Computed values

Compound  Space group  Case  lab value  Method  Remark  Result
CdIn$_2$SnO$_6$  P-6m2  -  -  MACE-MPA-0 (machine-learned potential)  -  shear modulus (VRH average) 16.80 GPa; aggregate Young's modulus Y (VRH) 47.51 GPa; elastic constant C$_{11}$ 184.2 GPa; elastic constant C$_{12}$ 175.0 GPa; elastic constant C$_{13}$ 60.34 GPa; elastic constant C$_{33}$ 70.71 GPa
WSi$_3$C$_4$  P3m1  -  -  PET-MAD-S 1.6 (machine-learned potential)  -  shear modulus (VRH average) 135.4 GPa; aggregate Young's modulus Y (VRH) 338.1 GPa; elastic constant C$_{11}$ 429.1 GPa; elastic constant C$_{12}$ 131.2 GPa; elastic constant C$_{13}$ 99.94 GPa; elastic constant C$_{33}$ 495.3 GPa
Sc$_3$GaAs$_4$  P3m1  in the unit cell of In$_3$GaAs$_4$  -  MACE-MPA-0 (machine-learned potential)  -  shear modulus (VRH average) 11.98 GPa; aggregate Young's modulus Y (VRH) 33.50 GPa; elastic constant C$_{11}$ 71.85 GPa; elastic constant C$_{12}$ 44.10 GPa; elastic constant C$_{13}$ 48.38 GPa; elastic constant C$_{33}$ 68.56 GPa
tellurium-I  -  -  shear modulus = 16.7 GPa (A8), Young's modulus = 41 GPa, C11 = 33 GPa, C12 = 9 GPa (single crystal, 293 K, ultrasonic), C13 = 25 GPa (trigonal, adiabatic)  r2SCAN  doubtful: it relaxed to a cell whose proportions differ from the given one's by over 8%  shear modulus (VRH average) 10.85 GPa; aggregate Young's modulus Y (VRH) 26.51 GPa; elastic constant C$_{11}$ 19.82 GPa; elastic constant C$_{12}$ 5.31 GPa; elastic constant C$_{13}$ 16.52 GPa
L12 Ni$_3$Fe  Pm-3m  -  C11 = 250.8 GPa (rectangular parallelepiped resonance), C12 = 153.8 GPa (rectangular parallelepiped resonance), C44 = 124 GPa (298 K)  EAM (force field)  -  shear modulus (VRH average) 69.89 GPa; aggregate Young's modulus Y (VRH) 182.9 GPa; elastic constant C$_{11}$ 202.1 GPa; elastic constant C$_{12}$ 137.8 GPa; elastic constant C$_{44}$ 116.8 GPa
BiAlO$_3$  R3c  pressure: 5 GPa  -  PBEsol  -  shear modulus (VRH average) 93.07 GPa; aggregate Young's modulus Y (VRH) 235.4 GPa; elastic constant C$_{11}$ 341.6 GPa; elastic constant C$_{12}$ 141.8 GPa; elastic constant C$_{13}$ 74.10 GPa
ordered Sn$_{0.25}$Ge$_{0.125}$Si$_{0.625}$  Cmm2  -  -  PET-OMAD-S (machine-learned potential)  -  shear modulus (VRH average) 33.97 GPa; aggregate Young's modulus Y (VRH) 87.54 GPa; Voigt-Reuss-Hill Poisson ratio ν$_{VRH}$ 0.289; Vickers hardness H$_V$ from an empirical formula 5.129 GPa; longitudinal sound speed in the polycrystalline material 5.363 km/s; v$_t$ (polycrystal) 2.923 km/s
PdCoB$_2$  P2$_1$/m  -  -  PET-OMat-S (machine-learned potential)  -  shear modulus (VRH average) 76.04 GPa; aggregate Young's modulus Y (VRH) 205.5 GPa; Voigt-Reuss-Hill Poisson ratio ν$_{VRH}$ 0.351; longitudinal sound speed in the polycrystalline material 6.278 km/s; v$_t$ (polycrystal) 3.007 km/s; Θ$_D$ (elastic) 479.9 K
ordered W$_{0.25}$Mo$_{0.75}$S$_2$  Cm  -  -  r2SCAN+D3(BJ)-ATM  -  shear modulus (VRH average) 38.02 GPa; aggregate Young's modulus Y (VRH) 92.84 GPa; Voigt-Reuss-Hill Poisson ratio ν$_{VRH}$ 0.221
AlGa$_5$N$_6$  Cm  -  -  PET-OMAD-S (machine-learned potential)  -  shear modulus (VRH average) 103.4 GPa; aggregate Young's modulus Y (VRH) 261.4 GPa; Voigt-Reuss-Hill Poisson ratio ν$_{VRH}$ 0.265; Vickers hardness H$_V$ from an empirical formula 15.61 GPa; longitudinal sound speed in the polycrystalline material 7.549 km/s; v$_t$ (polycrystal) 4.271 km/s
W$_3$MnCo$_4$P$_4$  Pm  -  -  MACE-MPA-0 (machine-learned potential)  -  shear modulus (VRH average) 107.5 GPa; aggregate Young's modulus Y (VRH) 275.9 GPa; Voigt-Reuss-Hill Poisson ratio ν$_{VRH}$ 0.284; longitudinal sound speed in the polycrystalline material 5.595 km/s; v$_t$ (polycrystal) 3.074 km/s; Θ$_D$ (elastic) 448.7 K
NbVN$_2$  Pmm2  -  -  PET-OMat-S (machine-learned potential)  -  shear modulus (VRH average) 224.5 GPa; aggregate Young's modulus Y (VRH) 547.2 GPa
Li2ZnMnO4  P-6m2  -  -  PET-OMat-S (machine-learned potential)  -  shear modulus (VRH average) 36.32 GPa; aggregate Young's modulus Y (VRH) 97.34 GPa; elastic constant C$_{11}$ 140.7 GPa; elastic constant C$_{12}$ 101.9 GPa; elastic constant C$_{13}$ 64.62 GPa; elastic constant C$_{33}$ 169.1 GPa
MnCoPd3Cu3  P-4m2  -  -  SevenNet-l3i5 (machine-learned potential)  -  shear modulus (VRH average) 44.77 GPa; aggregate Young's modulus Y (VRH) 121.8 GPa; elastic constant C$_{11}$ 180.0 GPa; elastic constant C$_{12}$ 127.1 GPa; elastic constant C$_{13}$ 127.2 GPa; elastic constant C$_{33}$ 186.4 GPa
Co2Ag3Cu  P2/m  -  -  PET-OMat-S (machine-learned potential)  -  shear modulus (VRH average) 28.56 GPa; aggregate Young's modulus Y (VRH) 78.93 GPa; Voigt-Reuss-Hill Poisson ratio ν$_{VRH}$ 0.382; longitudinal sound speed in the polycrystalline material 3.963 km/s; v$_t$ (polycrystal) 1.734 km/s; Θ$_D$ (elastic) 237.9 K
ordered In$_{0.5}$Ga$_{0.5}$Sb  P3m1  -  -  LDA  doubtful  shear modulus (VRH average) 26.56 GPa; aggregate Young's modulus Y (VRH) 67.65 GPa; elastic constant C$_{11}$ 87.18 GPa; elastic constant C$_{12}$ 33.60 GPa; elastic constant C$_{13}$ 25.03 GPa; elastic constant C$_{33}$ 106.7 GPa
lanthanum cobalt manganite  Fm-3m  -  -  PET-OMat-S (machine-learned potential)  -  shear modulus (VRH average) 80.09 GPa; aggregate Young's modulus Y (VRH) 205.7 GPa; elastic constant C$_{11}$ 256.0 GPa; elastic constant C$_{12}$ 110.3 GPa; elastic constant C$_{44}$ 85.35 GPa
MgZnO2  R-3m  -  -  PBEsol  -  shear modulus (VRH average) 85.97 GPa; aggregate Young's modulus Y (VRH) 221.3 GPa; relative total energy (Pmn21 phase taken as zero) -2.07 meV per atom
WC-type tantalum monocarbide  P-6m2  -  TaC (Fm-3m): shear modulus = 216 GPa (room-temperature experiment of Brown et al. 1966), Young's modulus = 560 GPa  MACE-MPA-0 (machine-learned potential)  -  shear modulus (VRH average) 88.78 GPa; aggregate Young's modulus Y (VRH) 242.5 GPa; elastic constant C$_{11}$ 473.5 GPa; elastic constant C$_{12}$ 223.6 GPa; elastic constant C$_{13}$ 175.4 GPa; elastic constant C$_{33}$ 623.5 GPa
MgCu2-type SrAl$_2$  Fd-3m  -  -  PBE  -  shear modulus (VRH average) 37.49 GPa; aggregate Young's modulus Y (VRH) 89.22 GPa; elastic constant C$_{11}$ 94.84 GPa; elastic constant C$_{12}$ 24.49 GPa; elastic constant C$_{44}$ 39.12 GPa; Voigt-Reuss-Hill Poisson ratio ν$_{VRH}$ 0.190
Mg$_3$S$_2$Te  P3m1  -  -  PET-OMAD-S (machine-learned potential)  -  shear modulus (VRH average) 15.00 GPa; aggregate Young's modulus Y (VRH) 40.65 GPa; elastic constant C$_{11}$ 71.29 GPa; elastic constant C$_{12}$ 37.23 GPa; elastic constant C$_{13}$ 31.18 GPa; elastic constant C$_{33}$ 78.39 GPa
MgHgSeTe  Pmm2  -  -  PBE  -  shear modulus (VRH average) 13.51 GPa; aggregate Young's modulus Y (VRH) 36.23 GPa; Voigt-Reuss-Hill Poisson ratio ν$_{VRH}$ 0.341; longitudinal sound speed in the polycrystalline material 3.167 km/s; v$_t$ (polycrystal) 1.555 km/s
diamond cubic silicon  Fd-3m  -  shear modulus = 63.7 GPa (300 K, sqrt(C44(C11-C12)/2) from single-crystal constants), Young's modulus = 161 GPa (polycrystal, polysilicon), C11 = 166 GPa (diamond, single crystal, pure), C12 = 64 GPa (single crystal, 300 K), C44 = 79.6 GPa (cubic, single crystal, 298 K), Poisson's ratio = 0.28 (diamond cubic, 300 K, (100) orientation)  MACE-MPA-0 (machine-learned potential)  -  shear modulus (VRH average) 49.18 GPa; aggregate Young's modulus Y (VRH) 124.0 GPa; elastic constant C$_{11}$ 127.3 GPa; elastic constant C$_{12}$ 65.87 GPa; elastic constant C$_{44}$ 67.39 GPa; Voigt-Reuss-Hill Poisson ratio ν$_{VRH}$ 0.261
rock-salt indium(III) phosphide  -  -  InP (F-43m): shear modulus = 34.3 GPa (isotropic average of measured elastic constants); InP (zincblende, F-43m): Young's modulus = 92 GPa (single crystal, 300 K, any direction within (111) plane, derived from measured elastic constants, ultrasound velocity), Poisson's ratio = 0.369 (300 K, stress and strain within {111} plane; derived from measured elastic constants, ultrasonic wave velocity)  SevenNet-l3i5 (machine-learned potential)  -  shear modulus (VRH average) 26.29 GPa; aggregate Young's modulus Y (VRH) 70.66 GPa; elastic constant C$_{11}$ 123.9 GPa; elastic constant C$_{12}$ 51.00 GPa; elastic constant C$_{44}$ 21.08 GPa; Voigt-Reuss-Hill Poisson ratio ν$_{VRH}$ 0.344
IrNi$_3$Si$_2$  P-3m1  -  -  PET-OMat-S (machine-learned potential)  -  shear modulus (VRH average) 63.86 GPa; aggregate Young's modulus Y (VRH) 175.2 GPa; elastic constant C$_{11}$ 355.3 GPa; elastic constant C$_{12}$ 214.9 GPa; elastic constant C$_{13}$ 144.5 GPa; elastic constant C$_{33}$ 341.7 GPa
Ta$_2$ZrCN$_2$  Pm  -  -  MACE-MPA-0 (machine-learned potential)  -  shear modulus (VRH average) 93.93 GPa; aggregate Young's modulus Y (VRH) 249.8 GPa
cubic perovskite strontium manganite  -  pressure: 4.5 GPa  SrMnO3 (Pm-3m) at ambient pressure: ordered moment = 2.6 μB (for Mn, 77 K, neutron diffraction)  r2SCAN  -  shear modulus (VRH average) 140.4 GPa; aggregate Young's modulus Y (VRH) 343.5 GPa; elastic constant C$_{11}$ 396.9 GPa; elastic constant C$_{12}$ 112.0 GPa; elastic constant C$_{44}$ 139.1 GPa; largest local magnetic moment (spin contribution) 2.412 μ_B
MnFe$_2$Co  R-3m  -  -  MEAM (force field)  -  shear modulus (VRH average) 53.48 GPa; aggregate Young's modulus Y (VRH) 145.7 GPa; elastic constant C$_{11}$ 263.6 GPa; elastic constant C$_{12}$ 134.5 GPa; elastic constant C$_{13}$ 121.8 GPa; elastic constant C$_{33}$ 304.7 GPa
VNi$_3$Si$_4$  Pm  -  -  MACE-MPA-0 (machine-learned potential)  -  shear modulus (VRH average) 59.11 GPa; aggregate Young's modulus Y (VRH) 155.9 GPa; Voigt-Reuss-Hill Poisson ratio ν$_{VRH}$ 0.319; longitudinal sound speed in the polycrystalline material 6.282 km/s; v$_t$ (polycrystal) 3.241 km/s; Θ$_D$ (elastic) 465.3 K
magnesium tin nitride  P3m1  in the unit cell of MgGeN$_2$  -  PBE+D3(BJ)  -  shear modulus (VRH average) 44.41 GPa; aggregate Young's modulus Y (VRH) 124.9 GPa; elastic constant C$_{11}$ 317.7 GPa; elastic constant C$_{12}$ 202.8 GPa; elastic constant C$_{13}$ 160.9 GPa
Na3LiI4  R-3m  -  -  PET-MAD-S 1.6 (machine-learned potential)  -  shear modulus (VRH average) 11.34 GPa; aggregate Young's modulus Y (VRH) 28.45 GPa; elastic constant C$_{11}$ 32.90 GPa; elastic constant C$_{12}$ 12.27 GPa; elastic constant C$_{13}$ 12.39 GPa; elastic constant C$_{33}$ 33.49 GPa
Sc$_2$AgGeN$_4$  P-6m2  -  -  SevenNet-0 (machine-learned potential)  -  shear modulus (VRH average) 36.47 GPa; aggregate Young's modulus Y (VRH) 101.4 GPa; elastic constant C$_{11}$ 204.0 GPa; elastic constant C$_{12}$ 162.4 GPa; elastic constant C$_{13}$ 110.9 GPa; elastic constant C$_{33}$ 206.3 GPa